{"formula": "RhIrFe2Hf4", "sg": "#123", "xc": "PET-OMat-S (machine-learned potential)", "formation energy per atom [eV/atom]": -0.62}
{"formula": "InBN2", "sg": "P3m1", "case": "on the lattice of GaBN2", "xc": "GW (G0W0@r²SCAN)", "theoretical band gap [eV]": 2.76}
{"formula": "FeLa3Mg", "sg": "#221", "xc": "MACE-MPA-0 (machine-learned potential)", "bulk modulus B0 [GPa]": 44}
{"formula": "SnPb2S3", "sg": "#71", "case": "initial space group: Immm", "xc": "DFT (r2SCAN)", "formation energy per atom [eV/atom]": -0.59}
{"formula": "indium bismuthide", "sg": "#123", "case": "P = 4 GPa", "xc": "DFT (r2SCAN)", "remark": "doubtful", "Fermi velocity averaged over the Fermi surface [10⁵ m/s]": 9.418}
{"formula": "Ni4CuPt3", "sg": "#25", "xc": "DFT-PBEsol", "magnetic moment [μ_B/atom]": 0.44}
{"formula": "NiCo6Ag", "sg": "P4/mmm", "xc": "DFT (r2SCAN)", "magnetic moment [μ_B/atom]": 1.52}
{"formula": "TiScP2", "sg": "#123", "xc": "DFT-PBEsol", "D(E) averaged from about 0.2 eV below to about 0.2 eV above EF [states/eV per atom]": 0.474, "Fermi velocity averaged over the Fermi surface [10⁵ m/s]": 4.882}
{"formula": "Ge13C", "sg": "I-4m2", "xc": "DFT (r2SCAN)", "volume [Å³ per atom]": 21.1}
{"formula": "zinc molybdate", "sg": "#88", "xc": "DFT (r2SCAN)", "effective mass of electrons [mₑ]": 1.05}
{"formula": "WMo2Ni", "sg": "P4/mmm", "xc": "r²SCAN-L", "volume [Å³ per atom]": 14.6}
{"formula": "Ni7Ge", "sg": "#187", "case": "biaxial ε∥ = +2.4%, (0001) plane", "xc": "DFT (r2SCAN)", "magnetic moment [μ_B/atom]": 0.51}
{"formula": "SnLa", "sg": "#63", "xc": "SevenNet-0 (machine-learned potential)", "volume [Å³ per atom]": 32.6}
{"formula": "BeHg4S5", "sg": "R3m", "xc": "PET-OMat-S (machine-learned potential)", "bulk modulus B0 [GPa]": 53}
{"formula": "Nb2N", "sg": "I41/amd", "xc": "DFT-PBEsol", "D(E) averaged from about 0.2 eV below to about 0.2 eV above EF [states/eV per atom]": 0.538}
{"formula": "ZnPt4Ru", "sg": "#123", "xc": "PET-OMat-S (machine-learned potential)", "remark": "without LO-TO splitting", "highest optical phonon frequency at Γ [cm-1]": 212}
{"formula": "Pd3Si4", "sg": "C2/m", "xc": "DFT-PBEsol", "volume [Å³ per atom]": 15.5}
{"formula": "PbYb3C", "sg": "#221", "xc": "r²SCAN+rVV10", "formation energy per atom [eV/atom]": -0.33}
{"formula": "Na6Fe2O5", "sg": "Cm", "xc": "MACE-MPA-0 (machine-learned potential)", "volume [Å³ per atom]": 15.8}
{"formula": "AlFeLa2Se6", "sg": "#225", "xc": "DFT (r2SCAN)", "volume [Å³ per atom]": 23.8}
{"formula": "SrBaSbCl", "sg": "#160", "xc": "DFT-PBEsol", "Debye temperature ΘD from the average sound velocity [K]": 161.3}
{"formula": "PdN2F14", "sg": "#87", "case": "biaxial ε∥ = +4.5%, (001) plane", "xc": "rev-vdW-DF2", "theoretical Eg (direct) [eV]": 1.796}
{"formula": "C8H4N2S2", "sg": "#14", "case": "P = 6 GPa", "xc": "HSE06+D3", "longest center-to-vertex distance in the H coordination polyhedron [Å]": 1.078, "(V − V0)/V0 [%]": -22.00}
{"formula": "SnIn3Au3Co", "sg": "#25", "case": "AFM, alternating (100) planes", "xc": "DFT (r2SCAN)", "D(E) averaged from about 0.4 eV below to about 0.4 eV above EF [states/eV per atom]": 0.436, "largest local magnetic moment (spin contribution) [μB]": 1.442}
{"formula": "scheelite-type calcium molybdate", "case": "+2.25% [110]/[001] shear strain", "xc": "rSCAN", "theoretical Eg (direct) [eV]": 3.854, "measured": "unstrained CaMoO4 (I41/a): band gap = 3.87 eV (powder, optical band gap)"}
{"formula": "La2ScAlO6", "sg": "C2/m", "xc": "DFT-PBEsol", "volume [Å³ per atom]": 11.9}
{"formula": "Al3Ga5PSb7", "sg": "#25", "xc": "DFT (r2SCAN)", "formation energy per atom [eV/atom]": -0.25}
{"formula": "Au6In2Ag", "sg": "C2/m", "xc": "SG4", "D(E) averaged from about 0.2 eV below to about 0.2 eV above EF [states/eV per atom]": 0.247}
{"formula": "C4H20Cl6Ir2O6", "sg": "P-1", "case": "-1.5% uniaxial strain along [100]", "xc": "rVV10", "remark": "doubtful", "direction-averaged hole mass mh (harmonic mean) [mₑ]": 8.247}
{"formula": "MnLiI4", "sg": "#10", "xc": "r²SCAN+rVV10", "volume [Å³ per atom]": 31.9}
{"formula": "InZr2N", "sg": "#194", "case": "+1% [0001] uniaxial strain", "xc": "CHGNet 0.3.0 (machine-learned potential)", "E_strain [meV per atom]": 0.363, "σ (uniaxial, tension positive) [GPa]": 0.616}
{"formula": "Co6Rh", "sg": "#12", "xc": "DFT-PBEsol", "volume [Å³ per atom]": 11.0}